Computed values

1. Y-Rh-Pd compound Y6Rh5Pd (Cmmm): EV93 DOS near EF (about ±0.4 eV) 0.511 states/eV per atom
2. HgSbP (P3m1), Ge substituting for Sb, 1 in 9: LDA DOS near EF (about ±0.4 eV) 0.318 states/eV per atom
3. titanium(III) sulfide (P-31c), neutral V_Ti center (site 3 of 3), 40 atoms per supercell: HSE06 DOS near EF (about ±0.4 eV) 0.360 states/eV per atom
4. A15 niobium-tin (Pm-3n), Zr_Nb center, substituted fraction x = 1/24: HSE06 (remark: doubtful: the cells may differ in a second way, such as a distortion that only some of them made, so their differences needn't come from the stated change) DOS near EF (about ±0.4 eV) 0.877 states/eV per atom
5. Fe-Ir compound Fe3Ir (R-3m), Au_Ir center, substituted fraction x = 1/8: r²SCAN DOS near EF (about ±0.4 eV) 0.519 states/eV per atom, spin polarization near the Fermi level -34.51 %, net magnetic moment of the simulation cell (spin only) 75.22 μ_B, highest spin moment of any atom 3.016 μ_B
6. CuFeSb (R3m): BEEF-vdW DOS near EF (about ±0.4 eV) 0.608 states/eV per atom, spin polarization near the Fermi level -17.57 %, highest spin moment of any atom 2.588 μ_B [observed: CuFeSb (P4/nmm): ordered moment = 1.5 μB (for Fe, neutron powder diffraction)]
7. Cu3In (P63/mmc), Hg substituting for In, 1 in 6: r²SCAN DOS near EF (about ±0.4 eV) 0.307 states/eV per atom
8. Pd-Ni-Au-Sn compound Pd2NiAu3Sn6 (C2/m): HSE06 DOS near EF (about ±0.4 eV) 0.303 states/eV per atom
9. Co3Si2 (cobalt silicide) (P-3m1), Al_Si center, substituted fraction x = 1/12: mBEEF DOS near EF (about ±0.4 eV) 0.405 states/eV per atom
10. Ti-V-Mo-Pd compound TiV3Mo4Pd4 (I4mm): r²SCAN DOS near EF (about ±0.4 eV) 0.754 states/eV per atom, energy of mixing ΔE_mix (reference states: VMoPd and TiMoPd, both in space group P4/nmm) -6.202 meV/atom
11. Ta-Nb-W compound TaNbW2 (Pmmm): SOGGA DOS near EF (about ±0.4 eV) 0.754 states/eV per atom
12. IrSn2 (Fm-3m): TPSS DOS near EF (about ±0.4 eV) 0.435 states/eV per atom
13. Cr-Ag compound CrAg7 (Fm-3m), neutral V_Ag center (next to 12 Ag), 32 atoms per supercell: GGA-PBEsol DOS near EF (about ±0.4 eV) 0.309 states/eV per atom, spin polarization near the Fermi level -2.96 %, net magnetic moment of the simulation cell (spin only) 17.66 μ_B, highest spin moment of any atom 3.931 μ_B
14. 4H-silver, Ga_Ag center (site 2 of 2), Ga doping level: 2.78%: r²SCAN DOS near EF (about ±0.4 eV) 0.283 states/eV per atom
15. Sr-Ga-Al-Sn compound Sr5Ga2Al3Sn (P-6m2), neutral Al_Ga center, 33 atoms per supercell: HLE17 DOS near EF (about ±0.4 eV) 0.353 states/eV per atom
16. Mg-Pt-Al compound Mg4Pt5Al (P4/mmm): BEEF-vdW DOS near EF (about ±0.4 eV) 0.250 states/eV per atom